[rSCAN] layered hexagonal aluminum nitride: energy difference ΔE with respect to the wurtzite phase = 116.8 meV atom⁻¹
[PBE] bcc tungsten: cell volume per atom = 16.1 Å^3/atom; vs experiment: volume 15.85 Å³/atom (298 K, diffraction)
[PBEsol] CoNiAl3 [R3m], -3% biaxial strain in the (0001) plane, other dimensions held: net magnetic moment μ = 0.24 μB/atom
[PBEsol] PbGeSTe [R3m]: electron effective mass m* = 0.14 m₀
[PBE] Y2HfZrO7 [Cm], lattice fixed to that of Y2HfTiO7 (remark: doubtful): direction-averaged hole mass mh (harmonic mean) = 3.222 m₀
[PET-OMat-S (machine-learned potential)] MnCdO2 [P4/mmm] (remark: not the ground state): cell volume per atom = 12.7 Å^3/atom
[HSE06+D3(BJ)-ATM] akimotoite (MgSiO3) [R-3], +1.5% biaxial strain in the (0001) plane: calculated band gap = 7.59 eV; vs experiment: unstrained MgSiO3 (enstatite, Pbca): band gap 8.8 eV (300 K, normal-incidence specular reflectance)
[PBEsol] potassium azide [P4/mmm], lattice fixed to that of RbN3: calculated band gap = 3.58 eV
[r²SCAN] LaCoAl4 [Pmma] (remark: doubtful: it includes the strain energy of another functional's geometry): enthalpy of formation = -0.52 eV per atom
[GFN1-xTB (tight binding)] Ga2PAs [R3m]: incompressibility = 63 GPa
[MACE-MPA-0 (machine-learned potential)] CaCd2As2 [P-3m1], under biaxial strain of +1.5% in the (0001) plane: cell volume per atom = 25.4 Å^3/atom; vs experiment: unstrained CaCd2As2 (P-3m1): volume 23.99 Å³/atom (diffraction)
[WC] alpha-rhombohedral boron, +3.6% shear, axes [1-100] and [0001]: direction-averaged hole mass mh (harmonic mean) = 0.280 m₀; vs experiment: unstrained B (β-rhombohedral, R-3m): hole mass 1.8 m_e
[PBE] RuBiO3 [Pm-3m]: DOS within ~0.2 eV of EF = 0.722 states/eV per atom, spin polarisation near the Fermi level = -48.82 %, maximum spin magnetic moment on a single atom = 0.745 μB
[PBEsol] Ga3AlO6 [Cm], +2.25% shear strain between [100] and [010] (remark: doubtful: the differences between the cells may be largely numerical noise or rounding): direction-averaged hole mass mh (harmonic mean) = 3.229 m₀
[PBEsol] NiTa2O6 [P-1], +1% biaxial strain in the (001) plane: maximum spin magnetic moment on a single atom = 1.515 μB, strain energy Es = 1.296 meV atom⁻¹, average in-plane stress (tensile positive) = 1.696 GPa; vs experiment: NiTa2O6 (P42/mnm): ordered moment 1.93 μB (for Ni, at 2 K, by neutron diffraction, on a powder)
[PBE+D3(BJ)] MoW3S8 [Imm2]: calculated band gap = 0.85 eV; vs experiment: Mo0.25W0.75S2 (alloy, P63/mmc): optical gap 1.9 eV (1 layer, reflectance contrast at room temperature)
[rev-vdW-DF2] AgCu2In [F-43m]: DOS within ~0.2 eV of EF = 0.273 states/eV per atom, average electron speed at the Fermi level = 12.78 10⁵ m/s
[r²SCAN] Li4Cl3Br [Cmmm], [100] axis strained by -3%, remaining dimensions unchanged: calculated band gap = 6.55 eV
[rev-vdW-DF2] ZrSnPtSe6 [R3], -0.8% biaxial strain in the (0001) plane: out-of-plane strain ε⊥ for the (0001) orientation = 0.942 %
[PBEsol] ZrNb4C2N3 [R3m], +0.8% biaxial strain in the (0001) plane: cell volume per atom = 11.1 Å^3/atom
[r²SCAN] CdZn3Se2Te2 [Pm], under 1 GPa: unit cell dimension a = 5.927 Å, unit cell dimension b = 4.200 Å, unit-cell parameter c = 8.504 Å, density = 5.661 g/cc, mean nearest-neighbor separation = 2.521 Å, d_min(Zn–first shell) = 2.452 Å
[MS2] Ge2SeTe, 2D form: E_vac − E_VBM = 4.35 eV
[PBE] SrZnSeTe [R3m]: enthalpy of formation = -1.03 eV per atom
[PBE] Mo3Ag [Pm-3m]: enthalpy of formation = 0.44 eV per atom